Computed values

We ran r²SCAN on TiGeSiO6 (P2) and found that its formation energy per atom is -2.7 eV atom⁻¹. We ran MACE-MPA-0 (machine-learned potential) on Pb2FeH6 (Fm-3m) and found that its formation energy per atom is 0.1 eV atom⁻¹. We ran GGA-PBE on Sb4TeSe (P-3m1) (remark: doubtful: it includes the strain energy of another functional's geometry) and found that its formation energy per atom is -0.1 eV atom⁻¹. When Ba3Hf2SnO9 (P4/mmm) is calculated with vdW-DF2, the formation energy per atom is -3.4 eV atom⁻¹. When magnesium niobate (MgNb2O6) (P2/c) is calculated with r²SCAN (remark: doubtful: it includes the strain energy of another functional's geometry), the formation energy per atom is -2.8 eV atom⁻¹. Measurements on MgNb2O6 (Pbcn) find a formation enthalpy of -2576 kJ/mol (powder, DSC heat of reaction of MgO with Nb2O5). We ran GGA-PBEsol on Sb2PAs (P213) (remark: doubtful: it includes the strain energy of another functional's geometry) and found that its formation energy per atom is 0.3 eV atom⁻¹. We ran GGA-PBE on YNdO3 (P3m1) and found that its formation energy per atom is -3.4 eV atom⁻¹. We ran r2SCAN+rVV10 on Ge2InSbSe5 (R3m) and found that its formation energy per atom is -0.3 eV atom⁻¹.